[GW (G₀W₀@r²SCAN)] CuAlGeSe4 in I-4: calculated bandgap = 2.12 eV [experiment: CuAlGeSe4 (tetragonal): band gap 2.25 eV]
[GW (G₀W₀@HSE06)] AgVTeO6 in P-31c: calculated bandgap = 1.45 eV
[HSE] Li4Zn2F9 in P-3c1: calculated bandgap = 0.30 eV
[HSE] BiCu2NpO2S2 in P4mm: calculated bandgap = 1.08 eV
[GW (G₀W₀@HSE06)] AgCu2SbSe4 in I-42m: calculated bandgap = 0.34 eV
[HSE] Ba4AsSe2 in Cmcm: calculated bandgap = 0.24 eV
[HSE] YVO3 in P21/c: calculated bandgap = 2.80 eV [experiment: YVO3 (orthorhombic perovskite, G-type spin and C-type orbital order, Pnma): band gap 1.5 eV (single crystal, 10 K, reflectivity with Kramers-Kronig analysis)]
[GW (G₀W₀@r²SCAN)] Cu2CdSiSe3S in Cm: calculated bandgap = 1.72 eV
[r²SCAN] Rb3K2UO6 in C2/m: calculated bandgap = 0.22 eV
[r²SCAN] CaVOS2 in C2/m: calculated bandgap = 0.00 eV
[HSE] Cu2AuF8 in P-1: calculated bandgap = 0.20 eV
[HSE] Sr2NiOsO6 in R-3: calculated bandgap = 0.68 eV
[r²SCAN+rVV10] C13H5Cl4N2S in P-1: calculated bandgap = 0.78 eV
[GW (G₀W₀@r²SCAN)] pyrite-type RuS2: calculated bandgap = 1.21 eV [experiment: band gap 1.3 eV]
[r²SCAN] Na3MnH6 in Fm-3m: calculated bandgap = 0.79 eV
[HSE] Mn0.25Be0.75Se in F-43m, random alloy: calculated bandgap = 3.07 eV
[HSE] BaBiPtO6 in P312: calculated bandgap = 0.68 eV
[HSE] Sr4BiO6 in R-3c: calculated bandgap = 1.15 eV
[G₀W₀@r²SCAN, plus r²SCAN's shift by spin-orbit coupling] Tl2Hg3S4 in C2/c, r2SCAN+rVV10 optimized structure: calculated bandgap = 2.46 eV [experiment: optical gap 2.05 eV (at an unstated temperature)]
[HSE] Y7RuBr12 in R-3: calculated bandgap = 0.16 eV
[GW (G₀W₀@r²SCAN)] La3Mo2O10 in P1: calculated bandgap = 1.06 eV
[HSE] NaLiCe2S4 in Imma: calculated bandgap = 2.50 eV
[GW (G₀W₀@r²SCAN)] Cu2Al2TeSe3 in C2: calculated bandgap = 2.25 eV
[GW (G₀W₀@r²SCAN)] SrAg2SnSe2S2 in C2: calculated bandgap = 1.12 eV